| crystal | space group | system | method | result | measured |
|---|---|---|---|---|---|
| BiNiSe2 | P4/nmm, #129 | - | r2SCAN | volume 24 Å³/atom | - |
| antifluorite Mg2Ge | Fm-3m | - | r2SCAN+rVV10 | static permittivity 19 | static permittivity = 21.7 |
| Li2CdGeO4 | I-42m, #121 | - | r2SCAN | electronic permittivity 3.39; lowest optical vibration at Γ 111 cm⁻¹; highest vibration at Γ, with the longitudinal shift 797 cm⁻¹; mean frequency of the polar vibrations 217 cm⁻¹ | - |
| zircon-type lutetium orthoarsenate | - | - | r2SCAN | energy of formation -2.6 eV/atom | - |
| BaCdS2 | Pnma | - | r2SCAN | mean electron mass 0.34 m_e | - |
| Cs2SiAs2 | Ibam, #72 | - | r2SCAN+rVV10 | density 4.22 g/cm³; energy above competing phases -111 meV/atom; cohesive energy 3.12 eV/atom | - |
| MgZrRhTl | F-43m, #216 | - | r2SCAN+rVV10 | static permittivity 39 | - |
| TiVN2 | P63/mmc, #194 | - | r2SCAN | theoretical band gap 0.0 eV | - |
| GdOsH6 | R3m, #160 | - | r2SCAN | theoretical least direct gap 0.99 eV | - |
| Ca2Pd | I4/mmm | - | phonons alone in r2SCAN, at 300 K | mean free path of electrons at 300 K in r2SCAN 22.7 nm | - |
| LiSbP2O7 | P21, #4 | - | r2SCAN | net moment 0.0 μB/atom | - |
| ZrCuGeP | P4/nmm | wavelength: 633, thickness: 10 | r2SCAN | least plasma energy over polarisations 1.85 eV; reflectance at 633 nm 50 %; plasmonic quality −ε1/ε2 at 633 nm 0.00; lightness L* 75; redness a* -1; yellowness b* 2 | - |
| LiCu2Sn | P63/mmc | - | PBE | net moment 0.0 μB/atom | - |
| MoNiB2 | Pnma, #62 | element: Ni | r2SCAN, harmonic | lowest optical phonon at Γ (negative if imaginary) by r2SCAN 132 cm⁻¹; highest phonon at Γ without the LO shift by r2SCAN 797 cm⁻¹; lowest phonon among the waves that double the cell (negative if imaginary) by r2SCAN 75 cm⁻¹; most imaginary phonon (negative, or 0 if there is none) by r2SCAN 0 cm⁻¹; top of the phonon spectrum by r2SCAN 812 cm⁻¹; mean phonon frequency by r2SCAN 403 cm⁻¹ | - |
| MoSi2N4 | P63/mmc, #194 | - | r2SCAN | theoretical band gap 1.8 eV | MoSi2N4 (P-6m2): band gap = 1.94 eV (film, 2D layer grown by CVD) |
| Zr2TiBeN | Cmcm, #63 | - | r2SCAN+rVV10 | share of sunlight that a flat surface absorbs 46 %; plasmonic quality −ε1/ε2 at 633 nm 0.00; reflectance at 633 nm 55 % | - |